First-principles data

anglesite (lead sulfate) was studied in PET-OMat (a learned potential that was trained on PBE), at its own relaxed structure and not DFT's, where its formation energy equals -1.45 eV/atom. As measured, PbSO4 (Pnma) has a formation enthalpy of -219.5 kcal/mol (single crystal, 298 K).

CsInTe2 (C2/c) was studied in r2SCAN+D3, where its formation energy equals -0.92 eV/atom.

Within BLYP, zircon-type cerium vanadate is found to have a formation energy of -3.17 eV/atom.

Zr5Ge3 (P63/mcm) was studied in r2SCANh, where its formation energy equals -0.91 eV/atom.

phase II cesium nitrate was studied in BLYP, where its formation energy equals -0.93 eV/atom. In the lab, it shows a formation enthalpy of -1.0244 eV/atom (298 K).

Within PET-OMat (a learned potential that was trained on PBE), at its own relaxed structure and not DFT's, Heusler Co₂FeGe is found to have a formation energy of -0.17 eV/atom. Experiment gives Co2FeGe (Fm-3m) a formation enthalpy of -46.39 kJ/mol (powder, 298 K, high-temperature direct synthesis calorimetry).

half-Heusler TiPtSn (F-43m) was studied in MACE-MPA-0 (a learned potential that was trained on PBE), at its own relaxed structure and not DFT's, where its formation energy equals -0.84 eV/atom.

Within r²SCAN, L12 ThRh₃ is found to have a formation energy of -0.73 eV/atom. Experimentally, it has a formation enthalpy of -241 kJ/mol (high-temperature direct synthesis calorimetry).

Cu₂ZnSnSe₄ (CZTSe) (I-42m) was studied in RPBE, where its formation energy equals -0.36 eV/atom. In experiments on Cu2ZnSnSe4 (I-4), the formation enthalpy is -0.50773 eV/atom (298 K, calorimetry from elements).

Sc5Pb3 (P63/mcm) was studied in vdW-DF-cx, where its formation energy equals -0.53 eV/atom. In experiments on it, the formation enthalpy is -490.4 kJ/mol (high-temperature direct synthesis calorimetry).

Within GGA-PBEsol, corundum-type Mg4Ta2O9 (P-3c1) is found to have a formation energy of -2.89 eV/atom.

Within HSE06, corrected for spin-orbit coupling, Co2MnSn (Fm-3m) is found to have a formation energy of -0.15 eV/atom. Experimentally, Co2MnSn (Fm-3m) has a formation enthalpy of -62.5 kJ/mol (give or take 0.029, at 298 K, by direct synthesis calorimetry).